Calculated properties

intermetallic ScTi4Tl5 (space group P4/mmm, #123) by PET-OMat-S (machine-learned potential) (remark: without LO-TO splitting) -> ω_max(Γ) 206 cm-1
Cr2TaMoC4 (space group Pmm2) by MS2 -> DOS within ~0.2 eV of EF 0.479 states/eV per atom
aluminum titanium oxide Al2TiO5 (space group Pnnm, #58) by HSE06 -> theoretical band gap 5.64 eV
manganese aluminum germanide MnAlGe (space group I4mm, #107) by PBEsol -> V/N 12.8 Å3/atom [measured: MnAlGe (P4/nmm): volume 15.15 Å³/atom (diffraction)]
intermetallic CoRh (space group Pnma, #62) by HSE06 -> magnetization M 1.69 μB/atom
nickel copper selenide Ni2CuSe6 (space group C2/m, #12), uniaxially strained by +1% along [010] by HSE12 -> DOS within ~0.2 eV of EF 0.398 states/eV per atom
C15 NbCr2 (space group Fd-3m), +1% uniaxial strain along [110] by r²SCAN -> V/N 13.7 Å3/atom [measured: unstrained NbCr2 (Fd-3m): volume 14.13 Å³/atom (diffraction)]
intermetallic ScAuGa (space group P-62m, #189) by SCAN (remark: doubtful: it includes the strain energy of another functional's geometry) -> relative total energy (P-6m2 phase taken as zero) -19.54 meV atom⁻¹
intermetallic La2CoAg (space group P4/mmm, #123) by PET-OMat-S (machine-learned potential) (remark: without LO-TO splitting) -> ω_max(Γ) 130 cm-1
TiSnPtSe6 (space group P3m1), +1% uniaxial strain along [1-100] by rev-vdW-DF2 -> DOS within ~0.2 eV of EF 0.258 states/eV per atom, E(ε) − E(0) 0.702 meV atom⁻¹, uniaxial stress (tension positive) 0.973 GPa
Ca2FePbO6 (space group I4/m), on the lattice of Sr2FePbO6 by r2SCAN-L -> theoretical band gap 0.00 eV
Pb2Zn2SSe3 (space group P3m1, #156) by PBEsol -> electron effective mass 0.37 m_e